r²SCAN gives Sn2NdLiO6 (Pmc2_1) (remark: may include the filling of a band) a potential vs. Li metal for removing the least tightly bound Li atom of 5.44 V and an E_bind (least tightly bound Li atom) of 5.44 eV. r2SCAN+U gives W2CoLi2O8 (P-1) a net magnetization of 0.0 μB/atom. r²SCAN gives ZnTb4Si3 (Pmc2_1) (spin-paired calculation) a V/N of 22 Å³/atom. HSE predicts that BeCd3Te4 (P-43m) has a theoretical direct band gap of 2.03 eV, a theoretical SOC-corrected band gap of 1.73 eV, a theoretical density of 5.61 g/cc and a decomposition energy ΔE_d (compound minus competing phases) of 37 meV atom⁻¹. RPA, on RPBE's structures gives GaZnTi2(001) (P4/mmm) a ΔE_ads of CO at the RPA level of -3.28 eV. the study of adsorption in BEEF-vdW (on RPBE's structures) predicts that Cu4Ni5(0001) (P-3m1) (slab: large) has a standard deviation σ_BEEF of the binding energy of adsorbed COOH of 0.19 eV, a standard deviation σ_BEEF of the binding energy of adsorbed HCOO of 0.25 eV and a BEEF-vdW ensemble uncertainty in the adsorption energy difference between COOH and HCOO of 0.16 eV. r²SCAN predicts that K2SO3(10-12) (P-3m1) has a surface energy per unit area of 0.3 J/m2. r²SCAN predicts that V3Ta2C4(101) (C2/m) has a surface energy per unit area of 2.1 J/m2. r2SCAN+rVV10 predicts that AlAg2Li (Fm-3m) has a lowest Drude plasma frequency in any crystal direction of 8.62 eV, an ω_p (maximum over directions) of 8.62 eV, a plasma frequency along the a axis of 8.62 eV, a plasma frequency along the b axis of 8.62 eV, a plasma frequency for light polarized along c of 8.62 eV and a Fermi velocity (RMS average) of 13.04 10⁵ m/s. r²SCAN predicts that CoFe3(100) (P4/mmm) has a surface energy per unit area of 2.7 J/m2. r²SCAN predicts that SnAlCuSe4(001) (I-4) has a surface energy per unit area of 0.5 J/m2. r²SCAN predicts that SrGa2O7B2 (R-3c) has a V/N of 15 Å³/atom. When SrGa2O7B2 (Cmcm) is measured, the volume is 11.67 Å³/atom (diffraction). r²SCAN predicts that zeta-V4C3 has a ΔE_f of -0.6 eV/atom. r²SCAN predicts that UVC2 (Pnma) has a bulk modulus B of 248 GPa. r²SCAN predicts that Cd2Ni2MgTb2 (Cmmm) (remark: 4f moments left out) has a net magnetization of 0.0 μB/atom. r²SCAN gives yavapaiite-type BaMoP2O8 a shear modulus of 37 GPa and a Young modulus of 94 GPa. r²SCAN predicts that the (10-11) surface of Chevrel phase InMo6Se8 (R-3) has a surface energy per unit area of 0.3 J/m2. HSE gives CdAsP (I2_12_12_1) a theoretical band gap E_g of 1.2 eV. r²SCAN gives neutral Va_{Hg} in SnHgS3 (C222_1) a net magnetic moment of the vacancy supercell relative to the pristine supercell of 0.00 μ_B. r²SCAN gives BiIrO4 (C2/c) a V/N of 12 Å³/atom. r2SCAN+rVV10 gives SrPo (Fm-3m) a V/N of 40 Å³/atom. Measurements on it find a volume of 39.23 Å³/atom (diffraction). r2SCAN+rVV10 predicts that NbK3Te4(310) (I-43m) has a surface energy per unit area of 0.4 J/m2. G0W0 with spin-orbit coupling predicts that LiInS2 (R-3m) has a theoretical band gap E_g of 3.0 eV. In the lab, LiInS2 (Pna21) shows a band gap of 3.57 eV (298 K). r²SCAN predicts that Ag4CdGe2S7 (Cc) has a theoretical density of 4.78 g/cc, a decomposition energy ΔE_d (compound minus competing phases) of 4 meV atom⁻¹ and a cohesive energy of the solid of 3.31 eV/atom.